compound	symmetry	system	theory	remark	result	experiment
MnFeGe	Pmmn	-	r²SCAN+rVV10	-	density of states within about 0.4 eV of the Fermi level 0.474 states/eV per atom; spin polarisation near the Fermi level -32.85 %; largest spin moment on one atom 3.359 μB	-
Sc2AgGa2	P4/mbm	(100) surface, 10.1 Å film	LDA	doubtful: it includes the strain energy of another functional's geometry	surface energy 1.79 J/m²	-
Cu₂GaLa₂	C2/m	Zn_Cu center, site fraction 1/14	SevenNet-l3i5 (machine-learned potential)	-	substitution energy -0.16 eV	-
ClRb	R3m	Br_Cl center (site 2 of 2), site fraction 1/14	HSE06	-	substitution energy 0.32 eV	-
Cd₂HgS₂Se	Cmc2₁	Al_Hg center, site fraction 1/6	r2SCAN	-	lattice constant a 12.64 Å; lattice constant b 7.306 Å; lattice constant c 6.911 Å; mean distance from the doped site to its 4 nearest neighbours 2.367 Å; change in volume per atom -0.428 %	-
AlRbS₂	C2/c	-	PET-MAD-S 1.6+D3(BJ) (machine-learned potential)	-	energy of formation -1.59 eV per atom	-
Ca₂InPd	P4/mmm	Hᵢ⁰ center, cell size N_atoms = 32	r2SCAN	-	largest shift of a host atom 0.322 Å	-
MoNb₂Ni	P4/mmm	(110)-oriented surface, 4.5 Å thick	HISS	-	work function 4.34 eV	-
GeN₂Sr	I-42d	(110)-oriented surface, 8.0 Å thick	PBEsol	-	ionization potential 4.15 eV	-
Hf₂N₃V	P-3m1	(10-10)-oriented surface, 10.8 Å thick	optB88-vdW	doubtful: it includes the strain energy of another functional's geometry	surface energy 2.79 J/m²	-
NiPdSb₄	P2₁/c	-	PBEsol	-	volume 21.2 Å³ per atom	-
RhSn₂	Fm-3m	(311)-oriented surface, 11.4 Å thick	HSE06	-	density of states within about 0.2 eV of the Fermi level 0.351 states/eV per atom	-
Eu	P63/mmc	(10-11) surface, 11.6 Å film	HSE06	-	work function 2.63 eV	Eu (bcc, Im-3m): work function = 2.5 eV (photoemission)
Ge₅Si	P31m	-	PBEsol	-	energy of formation 0.02 eV per atom	-
Mo3Cr4	I4/mmm	-	PET-OMat-S (machine-learned potential)	-	elastic constant C44 77.95 GPa; Poisson's ratio (Hill average) 0.314; longitudinal speed of sound in a polycrystal 6.417 km/s; transverse speed of sound in a polycrystal 3.340 km/s; elastic Debye temperature 467.7 K	-
CoNi₂	P-3m1	(0001)-oriented surface, 18.0 Å thick	WC	-	surface energy 2.45 J/m²	-